Computed values

crystal  space group  case  method  remark  result  expt.
Co3GeSi  Cmcm  antiferromagnetic order between adjacent (100) planes  DFT-LDA  -  near-Fermi-level density of states (DOS, window half-width ≈ 0.4 eV) 0.938 states/eV per atom; largest local magnetic moment (spin contribution) 0.002 Bohr magnetons  -
FeCoPd4Ni10  C2/m  +1% uniaxial strain along [010]  DFT (PBEsol)  -  near-Fermi-level density of states (DOS, window half-width ≈ 0.4 eV) 1.287 states/eV per atom; near-EF spin polarization -52.33 %; largest local magnetic moment (spin contribution) 2.735 Bohr magnetons; elastic strain energy 0.797 meV per atom; uniaxial normal stress (compression negative) 2.148 GPa  -
iridium germanide IrGe4  P3121  -  optB86b-vdW  -  near-Fermi-level density of states (DOS, window half-width ≈ 0.4 eV) 0.240 states/eV per atom  -
Sb3Ga3N5As  P3m1  in the In3Ga3N5As lattice  DFT (PBEsol)  -  near-Fermi-level density of states (DOS, window half-width ≈ 0.4 eV) 0.328 states/eV per atom  -
Cr2TaNbC4  P2/m  -  hybrid DFT (HSE06)  -  near-Fermi-level density of states (DOS, window half-width ≈ 0.4 eV) 0.179 states/eV per atom; near-EF spin polarization 19.67 %; largest local magnetic moment (spin contribution) 2.514 Bohr magnetons  -
hafnium titanium nitride HfTi2N3  C2/m  (010)-plane biaxial strain: +1%  DFT-LDA  -  near-Fermi-level density of states (DOS, window half-width ≈ 0.4 eV) 0.399 states/eV per atom; elastic strain energy 4.308 meV per atom; direction-averaged in-plane stress σip (positive for tension) 6.614 GPa  -
uranium palladium antimonide UPdSb2  P4/nmm  (001)-plane biaxial strain: +3%  hybrid DFT (HSE06)  doubtful: the cells may be in different spin or electronic states, so their differences needn't come from the stated change  near-Fermi-level density of states (DOS, window half-width ≈ 0.4 eV) 0.458 states/eV per atom; largest local magnetic moment (spin contribution) 2.423 Bohr magnetons  -
Fe-Cu compound Fe3Cu5  P2/m  pressure: 8 GPa  DFT (PBEsol)  doubtful  near-Fermi-level density of states (DOS, window half-width ≈ 0.4 eV) 0.861 states/eV per atom; largest local magnetic moment (spin contribution) 2.527 Bohr magnetons  -
strontium magnesium platinum silicide SrMg2Pt4Si4  I-42m  pressure: 5 GPa  DFT (r2SCAN)  -  near-Fermi-level density of states (DOS, window half-width ≈ 0.4 eV) 0.269 states/eV per atom  -
WSn4S8Se2  P3m1  -  rev-vdW-DF2  -  near-Fermi-level density of states (DOS, window half-width ≈ 0.4 eV) 0.183 states/eV per atom  -
copper gallium telluride CuGa2Te4  Ama2  -  HISS  -  near-Fermi-level density of states (DOS, window half-width ≈ 0.4 eV) 0.320 states/eV per atom  -
Pb5Se5O  C2/m  -  WC  -  near-Fermi-level density of states (DOS, window half-width ≈ 0.4 eV) 0.491 states/eV per atom  -
Hg6Se5Te  P-3m1  -  DFT (PBEsol)  doubtful  near-Fermi-level density of states (DOS, window half-width ≈ 0.4 eV) 0.396 states/eV per atom  -
tantalum tungsten zirconium nitride TaW4ZrN6  P-6m2  in the TaW4MoN6 lattice  MGGAC  -  near-Fermi-level density of states (DOS, window half-width ≈ 0.4 eV) 0.389 states/eV per atom  -
cobalt copper oxide CoCuO4  I41md  in the IrCuO4 lattice  rev-vdW-DF2  -  near-Fermi-level density of states (DOS, window half-width ≈ 0.4 eV) 0.766 states/eV per atom; near-EF spin polarization -34.48 %; largest local magnetic moment (spin contribution) 0.921 Bohr magnetons  -
Ti-V-Mo-Co compound Ti3V3MoCo  Fmm2  -  DFT (r2SCAN)  -  near-Fermi-level density of states (DOS, window half-width ≈ 0.4 eV) 1.139 states/eV per atom; relative energy E_rel (reference: R-3 ordering) 7.929 meV per atom  -
lanthanum bismuth telluride La2BiTe  Cmme  biaxially strained by +1.5% in the (001) plane, cell otherwise fixed  DFT (r2SCAN)  -  near-Fermi-level density of states (DOS, window half-width ≈ 0.4 eV) 0.549 states/eV per atom; elastic strain energy 6.149 meV per atom; direction-averaged in-plane stress σip (positive for tension) 1.763 GPa  -
barium silver tin selenide BaAg2SnSe4  I-42m  -  MS1  -  near-Fermi-level density of states (DOS, window half-width ≈ 0.4 eV) 0.034 states/eV per atom  -
AgCuHgSnSe4  Ama2  -  MS0  -  near-Fermi-level density of states (DOS, window half-width ≈ 0.4 eV) 0.251 states/eV per atom  -
lithium calcium yttrium sulfide Li2CaY3S6  C2/m  -  r2SCAN+SOC  -  near-Fermi-level density of states (DOS, window half-width ≈ 0.4 eV) 0.227 states/eV per atom  -
Ti-Zn-Rh compound Ti4ZnRh  P4/nmm  pressure: 16 GPa  vdW-DF-cx  -  near-Fermi-level density of states (DOS, window half-width ≈ 0.4 eV) 0.679 states/eV per atom  -
palladium platinum germanide PdPt3Ge8  Pm-3m  in the PdPt3Sn8 lattice  DFT (PBEsol)  doubtful  near-Fermi-level density of states (DOS, window half-width ≈ 0.4 eV) 0.497 states/eV per atom  -
Sc-Co-Sn compound ScCo2Sn  P4/mmm  ordered P4/mmm structure with 33% unlike-atom pairs  DFT-LDA  -  near-Fermi-level density of states (DOS, window half-width ≈ 0.4 eV) 0.695 states/eV per atom; largest local magnetic moment (spin contribution) 0.000 Bohr magnetons  ScCo2Sn (Fm-3m): ordered moment = 0.55 μB (for Co, magnetization at 5 K)
Co4NiVS8  R3m  -  DFT (r2SCAN)  -  near-Fermi-level density of states (DOS, window half-width ≈ 0.4 eV) 0.293 states/eV per atom; near-EF spin polarization -9.12 %; largest local magnetic moment (spin contribution) 1.871 Bohr magnetons  -
strontium chromium selenide SrCr4Se8  R-3m  in the ferromagnetic phase  MN15-L  -  near-Fermi-level density of states (DOS, window half-width ≈ 0.4 eV) 0.307 states/eV per atom; near-EF spin polarization 80.23 %; largest local magnetic moment (spin contribution) 3.442 Bohr magnetons  -
ordered Ba0.5Sr0.5Si2  P6/mmm  -  HSEsol  -  near-Fermi-level density of states (DOS, window half-width ≈ 0.4 eV) 0.426 states/eV per atom  -
VTi2Si3C6  P3m1  pressure: 8 GPa  WC  -  near-Fermi-level density of states (DOS, window half-width ≈ 0.4 eV) 0.297 states/eV per atom  -
nickel palladium tin antimonide Ni6Pd2Sn3Sb  Pmm2  +0.5% [001] uniaxial strain  DFT-LDA  -  near-Fermi-level density of states (DOS, window half-width ≈ 0.4 eV) 0.656 states/eV per atom  -
ordered Sr0.5Ca0.5AgF4  I422  -  OFR2  doubtful: a missing or small moment may come from starting with too little spin, or none  near-Fermi-level density of states (DOS, window half-width ≈ 0.4 eV) 0.446 states/eV per atom  -
zinc chromium sulfide Zn2CrS4  Ama2  -  rev-vdW-DF2  -  near-Fermi-level density of states (DOS, window half-width ≈ 0.4 eV) 0.359 states/eV per atom; near-EF spin polarization 89.45 %; largest local magnetic moment (spin contribution) 2.034 Bohr magnetons; relative energy E_rel (reference: I-42m ordering) 108.9 meV per atom  -
Co-Al compound Co5Al6  Immm  -  HSEsol  -  near-Fermi-level density of states (DOS, window half-width ≈ 0.4 eV) 0.249 states/eV per atom  -
V-W-Mo-Pd compound VWMoPd  I4mm  -  hybrid DFT (HSE06)  -  near-Fermi-level density of states (DOS, window half-width ≈ 0.4 eV) 0.511 states/eV per atom  -